Computed values

[r²SCAN] TiFeSi (space group P-62m): maximum local moment m_max = 2.00 μ_B, J_s = 0.00 T, abs(P(E_F)) = 0.0 %, energetic preference for ferromagnetism over the lowest-lying alternative ordering = -117 meV per magnetic atom
[GGA-PBE] Cs5Te2Cl (space group Cmcm): crystallographic density D_x = 2.65 g/cm^3, decomposition energy ΔE_d (compound minus competing phases) = 96 meV atom⁻¹, atomization energy per atom = 2.42 eV/atom
[GGA-PBE] LuOBr (space group R3̄m, #166): atomic volume = 22.4 Å^3/atom; vs experimental value: LuOBr (P4/nmm): volume 19.73 Å³/atom (293 K, diffraction)
[r²SCAN] Be₃ZrS₄ (space group P3m1, #156): ΔE_f = -1.25 eV/atom
[HSE] GaTeCl (space group P3m1, #156): computed band-gap energy = 2.72 eV
[r²SCAN] LiPO₃ (space group Cc, #9): computed E_g^dir = 6.49 eV
[r²SCAN+U] CoV₂O₅F₂ (space group C2/m, #12): crystallographic density D_x = 4.04 g/cm^3
[r²SCAN] Ba4Cu2Fe2O9 (space group C2): maximum local moment m_max = 3.43 μ_B, J_s = 0.00 T, energetic preference for ferromagnetism over the lowest-lying alternative ordering = -364.6 meV per magnetic atom